[GGA-PBE] YSc4N5 [I4/mmm]: isotropic shear modulus μ (Hill approximation) = 142.2 GPa, VRH Young's modulus = 339.5 GPa, C11 = 377.6 GPa, C12 = 76.90 GPa, C13 = 97.16 GPa, C33 = 363.5 GPa
[MACE-MPA-0 (machine-learned potential)] PbSn2Si [R3m]: isotropic shear modulus μ (Hill approximation) = 11.23 GPa, VRH Young's modulus = 30.74 GPa, C11 = 57.82 GPa, C12 = 31.90 GPa, C13 = 27.65 GPa, C33 = 61.65 GPa
[PET-OMat-S (machine-learned potential)] SnNi2 [P6_3/mmc]: isotropic shear modulus μ (Hill approximation) = 39.42 GPa, VRH Young's modulus = 108.8 GPa, C11 = 235.9 GPa, C12 = 166.2 GPa, C13 = 72.40 GPa, C33 = 266.1 GPa
[MACE-MPA-0 (machine-learned potential)] ordered Al0.75Ga0.25As [P3m1]: isotropic shear modulus μ (Hill approximation) = 33.61 GPa, VRH Young's modulus = 88.49 GPa, C11 = 127.5 GPa, C12 = 62.25 GPa, C13 = 47.18 GPa, C33 = 155.0 GPa
[DFT-LDA] Ca2Rb2AsSb [P4mm]: isotropic shear modulus μ (Hill approximation) = 11.37 GPa, VRH Young's modulus = 29.24 GPa, C11 = 45.61 GPa, C12 = 5.61 GPa, C13 = 16.16 GPa
[PET-OMAD-S (machine-learned potential)] AlCu [P4/mmm]: isotropic shear modulus μ (Hill approximation) = 45.46 GPa, VRH Young's modulus = 120.7 GPa, C11 = 168.0 GPa, C12 = 105.8 GPa, C13 = 92.31 GPa, C33 = 142.5 GPa [experiment: AlCu (body-centred orthorhombic): Young's modulus = 138 GPa]
[MACE-MPA-0 (machine-learned potential)] Ta2LaKO6 [P4/mmm]: isotropic shear modulus μ (Hill approximation) = 66.77 GPa, VRH Young's modulus = 179.4 GPa, C11 = 345.5 GPa, C12 = 107.6 GPa, C13 = 112.5 GPa, C33 = 365.7 GPa
[rVV10] γ-GeTe: isotropic shear modulus μ (Hill approximation) = 22.32 GPa, VRH Young's modulus = 52.71 GPa, ν_VRH = 0.181 [experiment: GeTe (R3m): shear modulus = 20 GPa (resonant ultrasound spectroscopy at room temperature), Young's modulus = 50.9 GPa (resonant ultrasound spectroscopy at room temperature), Poisson's ratio = 0.27 (resonant ultrasound spectroscopy at room temperature)]